First-principles data

Task: estimate the DFT (r2SCAN) result for wurtzite BAs [P63mc].
Answer: maximum phonon frequency 727 cm⁻¹, centroid of the phonon DOS 439 cm⁻¹, Debye temperature from the mean lattice vibrational frequency 843 K, width of the largest phonon bandgap 292 cm⁻¹, zero-point energy 81.7 meV per atom and specific heat at constant volume at 298 K 0.397 J g⁻¹ K⁻¹
Experiment gives BAs (zincblende, F-43m) a Debye temperature of 800 K.

Q: What does DFT (r2SCAN) give for orthorhombic TaCu$_{3}$Te$_{2}$S$_{2}$ [Cmm2, #35]?
A: The maximum phonon frequency is 413 cm⁻¹, the maximum ω$_{LO}$(Γ) is 413 cm⁻¹, the centroid of the phonon DOS is 166 cm⁻¹, the Debye temperature from the mean lattice vibrational frequency is 318 K, the width of the largest phonon bandgap is 142 cm⁻¹ and the zero-point energy is 30.8 meV per atom.

Task: estimate the r²SCAN+rVV10 result for monoclinic zinc carbazate [Pc, #7].
Answer: maximum phonon frequency 3481 cm⁻¹, maximum ω$_{LO}$(Γ) 3481 cm⁻¹, centroid of the phonon DOS 1046 cm⁻¹, Debye temperature from the mean lattice vibrational frequency 2006 K, width of the largest phonon bandgap 1595 cm⁻¹ and zero-point energy 194.5 meV per atom

Task: estimate the DFT (r2SCAN) result for monoclinic TaLa$_{2}$LiO$_{6}$ [P2$_{1}$/c, #14].
Answer: maximum phonon frequency 740 cm⁻¹, centroid of the phonon DOS 312 cm⁻¹, Debye temperature from the mean lattice vibrational frequency 598 K, width of the largest phonon bandgap 77 cm⁻¹, zero-point energy 58.0 meV per atom and specific heat at constant volume at 298 K 0.358 J g⁻¹ K⁻¹

Task: estimate the DFT (r2SCAN) result for Cs2PbO3 [Cmcm].
Answer: maximum phonon frequency 602 cm⁻¹, maximum ω$_{LO}$(Γ) 602 cm⁻¹, centroid of the phonon DOS 198 cm⁻¹, Debye temperature from the mean lattice vibrational frequency 381 K, width of the largest phonon bandgap 49 cm⁻¹ and zero-point energy 36.9 meV per atom

Q: What does DFT (r2SCAN) give for cubic VFe$_{2}$Si [Fm$\bar{3}$m, #225]?
A: The maximum phonon frequency is 414 cm⁻¹, the centroid of the phonon DOS is 262 cm⁻¹, the Debye temperature from the mean lattice vibrational frequency is 503 K, the width of the largest phonon bandgap is 9 cm⁻¹, the zero-point energy is 48.8 meV per atom and the specific heat at constant volume at 298 K is 0.455 J g⁻¹ K⁻¹.

Q: What does DFT (r2SCAN) give for orthorhombic Ag$_{3}$NaO$_{2}$ [Ibam, #72]?
A: The maximum phonon frequency is 544 cm⁻¹, the maximum ω$_{LO}$(Γ) is 544 cm⁻¹, the centroid of the phonon DOS is 223 cm⁻¹, the Debye temperature from the mean lattice vibrational frequency is 427 K, the width of the largest phonon bandgap is 62 cm⁻¹ and the zero-point energy is 41.4 meV per atom.

Task: estimate the DFT (r2SCAN) result for monoclinic gallia.
Answer: maximum phonon frequency 803 cm⁻¹, maximum ω$_{LO}$(Γ) 790 cm⁻¹, centroid of the phonon DOS 393 cm⁻¹, Debye temperature from the mean lattice vibrational frequency 755 K, width of the largest phonon bandgap 0 cm⁻¹ and zero-point energy 73.2 meV per atom
When it is measured, the Debye temperature is 738 K.

Q: What does r²SCAN+U give for perovskite VHoO$_{3}$?
A: The maximum phonon frequency is 701 cm⁻¹, the centroid of the phonon DOS is 348 cm⁻¹, the Debye temperature from the mean lattice vibrational frequency is 668 K, the width of the largest phonon bandgap is 82 cm⁻¹, the zero-point energy is 64.8 meV per atom and the specific heat at constant volume at 298 K is 0.366 J g⁻¹ K⁻¹.

Q: What does r²SCAN+U give for tetragonal FeCo$_{2}$F$_{6}$ [P4$_{2}$/mnm, #136]?
A: The maximum phonon frequency is 528 cm⁻¹, the maximum ω$_{LO}$(Γ) is 527 cm⁻¹, the centroid of the phonon DOS is 266 cm⁻¹, the Debye temperature from the mean lattice vibrational frequency is 511 K, the width of the largest phonon bandgap is 0 cm⁻¹ and the zero-point energy is 49.5 meV per atom.

Q: What does DFT (r2SCAN) give for WC-type niobium(III) nitride?
A: The maximum phonon frequency is 623 cm⁻¹, the centroid of the phonon DOS is 402 cm⁻¹, the Debye temperature from the mean lattice vibrational frequency is 772 K, the width of the largest phonon bandgap is 74 cm⁻¹, the zero-point energy is 74.8 meV per atom and the specific heat at constant volume at 298 K is 0.340 J g⁻¹ K⁻¹.
Experiment gives NbN (hexagonal epsilon-NbN, P63/mmc) a Debye temperature of 738 K (ceramic, 300 K, from elastic constants, ultrasonic interferometry).

Task: estimate the r²SCAN+U result for monoclinic CoMgCuF$_{6}$ [C2/c, #15].
Answer: maximum phonon frequency 580 cm⁻¹, maximum ω$_{LO}$(Γ) 580 cm⁻¹, centroid of the phonon DOS 286 cm⁻¹, Debye temperature from the mean lattice vibrational frequency 549 K, width of the largest phonon bandgap 0 cm⁻¹ and zero-point energy 53.2 meV per atom

Task: estimate the DFT (r2SCAN) result for Ca3Gd4O9 [R3].
Answer: maximum phonon frequency 643 cm⁻¹, centroid of the phonon DOS 271 cm⁻¹, Debye temperature from the mean lattice vibrational frequency 520 K, width of the largest phonon bandgap 20 cm⁻¹, zero-point energy 50.4 meV per atom and specific heat at constant volume at 298 K 0.378 J g⁻¹ K⁻¹

Q: What does DFT (r2SCAN) give for LaNi2As2 [P4/nmm]?
A: The maximum phonon frequency is 247 cm⁻¹, the centroid of the phonon DOS is 152 cm⁻¹, the Debye temperature from the mean lattice vibrational frequency is 292 K, the width of the largest phonon bandgap is 0 cm⁻¹, the zero-point energy is 28.3 meV per atom and the specific heat at constant volume at 298 K is 0.292 J g⁻¹ K⁻¹.
As measured, LaNi2As2 (ThCr2Si2-type tetragonal, I4/mmm) has a Debye temperature of 256 K (ceramic, calorimetric, specific heat).

Q: What does r²SCAN+rVV10 give for monoclinic In$_{2}$BiLaTe$_{4}$ [P2/m, #10] (remark: may be too low, without LO-TO splitting)?
A: The maximum phonon frequency is 146 cm⁻¹.

Task: estimate the r²SCAN+rVV10 result for orthorhombic Cu$_{2}$Cs$_{3}$Br$_{5}$ [Pnma, #62].
Answer: maximum phonon frequency 238 cm⁻¹, centroid of the phonon DOS 83 cm⁻¹, Debye temperature from the mean lattice vibrational frequency 159 K, width of the largest phonon bandgap 56 cm⁻¹, zero-point energy 15.5 meV per atom and specific heat at constant volume at 298 K 0.264 J g⁻¹ K⁻¹

Task: estimate the DFT (r2SCAN) result for orthorhombic BiMg$_{2}$O$_{6}$P [Pnma, #62].
Answer: maximum phonon frequency 1149 cm⁻¹, centroid of the phonon DOS 430 cm⁻¹, Debye temperature from the mean lattice vibrational frequency 825 K, width of the largest phonon bandgap 290 cm⁻¹, zero-point energy 79.9 meV per atom and specific heat at constant volume at 298 K 0.456 J g⁻¹ K⁻¹

Task: estimate the r²SCAN+rVV10 result for monoclinic SnSr$_{5}$Se$_{6}$ [C2/m, #12].
Answer: maximum phonon frequency 202 cm⁻¹, maximum ω$_{LO}$(Γ) 202 cm⁻¹, centroid of the phonon DOS 114 cm⁻¹, Debye temperature from the mean lattice vibrational frequency 219 K, width of the largest phonon bandgap 0 cm⁻¹ and zero-point energy 21.2 meV per atom

Task: estimate the DFT (r2SCAN) result for orthorhombic Zn$_{2}$NBr [Pna2$_{1}$, #33].
Answer: maximum phonon frequency 756 cm⁻¹, maximum ω$_{LO}$(Γ) 756 cm⁻¹, centroid of the phonon DOS 249 cm⁻¹, Debye temperature from the mean lattice vibrational frequency 479 K, width of the largest phonon bandgap 218 cm⁻¹ and zero-point energy 46.4 meV per atom

Task: estimate the DFT (r2SCAN) result for hexagonal Y$_{3}$NaSiS$_{7}$ [P6$_{3}$, #173].
Answer: maximum phonon frequency 567 cm⁻¹, maximum ω$_{LO}$(Γ) 567 cm⁻¹, centroid of the phonon DOS 230 cm⁻¹, Debye temperature from the mean lattice vibrational frequency 440 K, width of the largest phonon bandgap 95 cm⁻¹ and zero-point energy 42.7 meV per atom

Q: What does DFT (r2SCAN) give for AgGa(SeO4)2 [C2/m]?
A: The maximum phonon frequency is 965 cm⁻¹, the maximum ω$_{LO}$(Γ) is 965 cm⁻¹, the centroid of the phonon DOS is 382 cm⁻¹, the Debye temperature from the mean lattice vibrational frequency is 733 K, the width of the largest phonon bandgap is 213 cm⁻¹ and the zero-point energy is 71.1 meV per atom.

Q: What does r²SCAN+rVV10 give for alpha-anhydrous magnesium chloride?
A: The maximum phonon frequency is 401 cm⁻¹, the maximum ω$_{LO}$(Γ) is 401 cm⁻¹, the centroid of the phonon DOS is 205 cm⁻¹, the Debye temperature from the mean lattice vibrational frequency is 393 K, the width of the largest phonon bandgap is 0 cm⁻¹ and the zero-point energy is 38.1 meV per atom.

Q: What does DFT (r2SCAN) give for hexagonal trilithium phosphide [P6$_{3}$/mmc, #194]?
A: The maximum phonon frequency is 527 cm⁻¹, the maximum ω$_{LO}$(Γ) is 500 cm⁻¹, the centroid of the phonon DOS is 305 cm⁻¹, the Debye temperature from the mean lattice vibrational frequency is 584 K, the width of the largest phonon bandgap is 0 cm⁻¹ and the zero-point energy is 56.6 meV per atom.

Task: estimate the r²SCAN+U result for monoclinic Mn$_{3}$Hg$_{2}$O$_{8}$ [C2/m, #12].
Answer: maximum phonon frequency 697 cm⁻¹, maximum ω$_{LO}$(Γ) 676 cm⁻¹, centroid of the phonon DOS 368 cm⁻¹, Debye temperature from the mean lattice vibrational frequency 707 K, width of the largest phonon bandgap 0 cm⁻¹ and zero-point energy 68.5 meV per atom

Q: What does r²SCAN+U give for tetragonal V$_{2}$MnK$_{2}$O$_{7}$ [P$\bar{4}$2$_{1}$m, #113]?
A: The maximum phonon frequency is 977 cm⁻¹, the maximum ω$_{LO}$(Γ) is 975 cm⁻¹, the centroid of the phonon DOS is 346 cm⁻¹, the Debye temperature from the mean lattice vibrational frequency is 663 K, the width of the largest phonon bandgap is 232 cm⁻¹ and the zero-point energy is 64.3 meV per atom.

Task: estimate the DFT (r2SCAN) result for orthorhombic zinc gallium oxide [Imma, #74].
Answer: maximum phonon frequency 725 cm⁻¹, centroid of the phonon DOS 365 cm⁻¹, Debye temperature from the mean lattice vibrational frequency 700 K, width of the largest phonon bandgap 0 cm⁻¹, zero-point energy 67.8 meV per atom and specific heat at constant volume at 298 K 0.494 J g⁻¹ K⁻¹

Q: What does DFT (r2SCAN) give for Cd2Sb2O7 [Fd-3m]?
A: The maximum phonon frequency is 850 cm⁻¹, the centroid of the phonon DOS is 352 cm⁻¹, the Debye temperature from the mean lattice vibrational frequency is 676 K, the width of the largest phonon bandgap is 101 cm⁻¹, the zero-point energy is 65.5 meV per atom and the specific heat at constant volume at 298 K is 0.363 J g⁻¹ K⁻¹.

Q: What does DFT (r2SCAN) give for Li2SeO4·H2O [P21]?
A: The maximum phonon frequency is 3676 cm⁻¹, the maximum ω$_{LO}$(Γ) is 3676 cm⁻¹, the centroid of the phonon DOS is 670 cm⁻¹, the Debye temperature from the mean lattice vibrational frequency is 1286 K, the width of the largest phonon bandgap is 1928 cm⁻¹ and the zero-point energy is 124.6 meV per atom.

Q: What does DFT (r2SCAN) give for L12 HfAl3 [Pm-3m]?
A: The maximum phonon frequency is 345 cm⁻¹, the centroid of the phonon DOS is 228 cm⁻¹, the Debye temperature from the mean lattice vibrational frequency is 437 K, the width of the largest phonon bandgap is 23 cm⁻¹, the zero-point energy is 42.4 meV per atom and the specific heat at constant volume at 298 K is 0.344 J g⁻¹ K⁻¹.

Q: What does DFT (r2SCAN) give for tetragonal PdPbF$_{4}$ [I4/mcm, #140]?
A: The maximum phonon frequency is 551 cm⁻¹, the maximum ω$_{LO}$(Γ) is 543 cm⁻¹, the centroid of the phonon DOS is 218 cm⁻¹, the Debye temperature from the mean lattice vibrational frequency is 419 K, the width of the largest phonon bandgap is 85 cm⁻¹ and the zero-point energy is 40.6 meV per atom.

Q: What does DFT (r2SCAN) give for monoclinic SnRhTe [P2$_{1}$/c, #14]?
A: The maximum phonon frequency is 236 cm⁻¹, the maximum ω$_{LO}$(Γ) is 236 cm⁻¹, the centroid of the phonon DOS is 146 cm⁻¹, the Debye temperature from the mean lattice vibrational frequency is 280 K, the width of the largest phonon bandgap is 0 cm⁻¹ and the zero-point energy is 27.2 meV per atom.

Q: What does DFT (r2SCAN) give for triclinic SrAl$_{2}$P$_{4}$O$_{14}$ [P$\bar{1}$, #2]?
A: The maximum phonon frequency is 1306 cm⁻¹, the maximum ω$_{LO}$(Γ) is 1305 cm⁻¹, the centroid of the phonon DOS is 538 cm⁻¹, the Debye temperature from the mean lattice vibrational frequency is 1031 K, the width of the largest phonon bandgap is 144 cm⁻¹ and the zero-point energy is 100.0 meV per atom.